Computed values

compound  symmetry  case  functional  remark  theoretical energy gap [eV]  observed
ZnYGaSe2Te2  C2, no. 5  -  HSE03  -  1.62  -
BaSr2Hg4  Immm, no. 71  -1.5% (001) biaxial strain  MS-B86bl  -  0.00  -
Li2PbPH  Cmcm, no. 63  -  r2SCAN+rVV10  -  0.00  -
ZrS  P4/nmm  -3% biaxial strain in the (110) plane  hybrid DFT (HSE06)  -  0.00  unstrained ZrS (NaCl type, Fm-3m): band gap 0 eV (a metal, no gap)
O1-NiO2  -  -  hybrid DFT (HSE06)  -  2.48  -
Mg2GaBiO6  R3, no. 146  -  DFT (PBEsol)  -  1.33  -
NaIn2Br3  Immm, no. 71  -  GAM  -  1.95  -
ZrNiSi3  Cmmm, no. 65  -  hybrid DFT (HSE06)  -  0.00  -
1T-CrTe2  P-3m1  -  r2SCAN+rVV10  -  0.00  -
Hf4NiGa  P4/mcc, no. 124  -  hybrid DFT (HSE06)  -  0.00  -
ScHfTaO6  P-31c, no. 163  -2.25% (0001) biaxial strain  ωB97X  -  10.46  -
W4S2Te3Se3  Pm  -  HISS  -  1.25  -
BaSrCdLaTe4  P2/m, no. 10  -  hybrid DFT (HSE06)  -  0.00  -
Co4Pd3Ru  Immm, no. 71  -  DFT (PBEsol)  -  0.00  -
PtMoSe4  C2/m, no. 12  -  hybrid DFT (HSE06)  -  0.00  -
CrOCl  -  2D form, uniaxially strained in-plane by +0.5%, normal to a shortest lattice vector  hybrid DFT (HSE06)  -  3.41  -
InCrGaF6  C2, no. 5  -  hybrid DFT (HSE06)  doubtful: two programs disagree under PBEsol  3.59  -
MnCl2  Cmc21  -  hybrid DFT (HSE06)  -  4.99  -
Hf2NbMo3  R-3m, no. 166  -  MN12-SX  -  0.00  -
ZrP2O6F2  P-3m1  -  DD-RSH-CAM  -  8.63  -
orthorhombic antiperovskite Sr3SiO  -  +0.75% [100]/[010] shear strain  DFT (r2SCAN)  -  0.59  unstrained Sr3SiO (Pnma): band gap 0.84 eV (powder, diffuse reflectance)
C2H6O6  P21/c, no. 14  at a pressure of 1.5 GPa  rVV10  -  3.67  -
Ba2IrZnSe6  Fm-3m, no. 225  -  PBEsol+SOC  -  0.00  -
AlRuNi2C  P4/mmm  -  PBEsol+DMFT  -  0.00  -